Computed values

With DFT (r2SCAN), we obtain for PbKF3 (P213) a computed band gap of 4.63 eV.

Calculations on Ba2H3Cl (P-3m1) with r2SCANh yield a net magnetic moment of 0.00 μB/atom.

Calculations on IrCoGe2 (P21/m) with DFT (r2SCAN) yield a net magnetic moment of 0.00 μB/atom.

Calculations on VCrB3 (Cmcm) (no spin) with DFT (r2SCAN) yield a bulk modulus of 307 GPa.

With r2SCAN+U, we obtain for FeSb2O6 (P42/mnm) a computed band gap of 0.00 eV.

With DFT (PBE), we obtain for Sr5Sn3 (I4/mcm) a net magnetic moment of 0.00 μB/atom.

Calculations on Pt4Ti3Ge4 (P-43m) with DFT (r2SCAN) yield a formation energy of -0.64 eV/atom.

Calculations on Ti2Mg2K3F13 (Immm) with r2SCAN+U yield a density of 2.94 g/cm³ and an energy above competing phases of 28 meV/atom.

Calculations on PtCs6SeI2 (P4mm) with hybrid DFT (HSE06) yield a computed least direct gap of 2.42 eV.

Calculations on BiTeF (R-3m) with hybrid DFT (HSE06) yield a computed least direct gap of 1.80 eV.

Calculations on Mn5H2F8 (Pbcn) with r2SCAN+U yield a bulk modulus of 72 GPa.

With r2SCAN+U, we obtain for CoAgF4 (Cmcm) a formation energy of -1.79 eV/atom.

With r2SCAN+rVV10, we obtain for PbYCl5 (P63/mmc) a volume of 25.7 Å³/atom.

With DFT (PBE), we obtain for LaCaSbBr2 (P21/m) a volume of 37.4 Å³/atom.

Calculations on ZnLi4F6 (C2) with DFT (r2SCAN) yield a net magnetic moment of 0.00 μB/atom.

With DFT (r2SCAN), we obtain for CaNaKBr4 (Imma) a net magnetic moment of 0.00 μB/atom.

Calculations on Ti2CN (P4/mmm) (no spin) with DFT (r2SCAN) yield a bulk modulus of 282 GPa.

Calculations on P2S8 (C2/c) with r2SCAN+D4 yield a volume of 24.2 Å³/atom.

With r2SCAN+rVV10, we obtain for HgCl2 (Cmc21) a volume of 27.5 Å³/atom. In experiments on HgCl2 (Pnma), the volume is 27.37 Å³/atom (diffraction).

Calculations on SnAcN (P21/c) with r2SCAN+rVV10 yield a density of 8.27 g/cm³, an energy above competing phases of 17 meV/atom and a cohesive energy of 4.92 eV/atom.

With r2SCAN+rVV10, we obtain for CsPdBr3 (Ibam) a net magnetic moment of 0.00 μB/atom.

Calculations on LiUB2O6 (R-3) with DFT (r2SCAN) (remark: the magnetic order is undecided) yield a net magnetic moment of 0.10 μB/atom.

Calculations on Hg2GeTe4 (I-42m) with DFT (PBE) yield a formation energy of -0.03 eV/atom.

Calculations on YMgPt2 (P63/mmc) with the RPA on formation and cohesion (on PBEsol's orbitals) yield a formation energy by the RPA of -1.07 eV per atom.

Calculations on InCuNiMn (F-43m) with DFT (r2SCAN) yield a density of 8.57 g/cm³, an energy above competing phases of 55 meV/atom, a cohesive energy of 3.67 eV/atom and a states at Fermi level of 0.43 per eV per atom.

Calculations on AlMo2Ti2C3 MAX phase with DFT (PBE) yield a density of 6.23 g/cm³, an energy above competing phases of -59 meV/atom, a cohesive energy of 6.85 eV/atom and a states at Fermi level of 0.35 per eV per atom. As measured, it has a density of 6.15 g/cm³ (ceramic, 99% dense).

With hybrid DFT (HSE06), we obtain for cubic Na3Sb a computed least direct gap of 1.15 eV. Experiment gives Na3Sb (hexagonal, P63/mmc) a band gap of 1.1 eV (n-type photocathode).

Calculations on perite BiPbO2Cl with DFT (r2SCAN) yield a density of 8.13 g/cm³, an energy above competing phases of -65 meV/atom and a cohesive energy of 3.85 eV/atom. When it is measured, the density is 8.24 g/cm³ (perite, X-ray cell).

With r2SCAN+U, we obtain for Mn2CuF6 (P-1) a largest atomic moment of 4.29 μB, a magnetisation of 0.94 T and a lead of parallel spins over the best other order of -41 meV per magnetic atom.

Calculations on ReB2-type MnB2 with DFT (r2SCAN) yield a shear modulus of 238.6 GPa and a Young's modulus of 549 GPa.

With r2SCAN+rVV10, we obtain for HfEuO3 (Imma) a density of 9.36 g/cm³, an energy above competing phases of 7 meV/atom and a cohesive energy of 7.20 eV/atom.

Calculations on NiLaSb (P63/mmc) (ISPIN = 1) with DFT (r2SCAN) yield a shear modulus of 34 GPa and a Young's modulus of 91 GPa.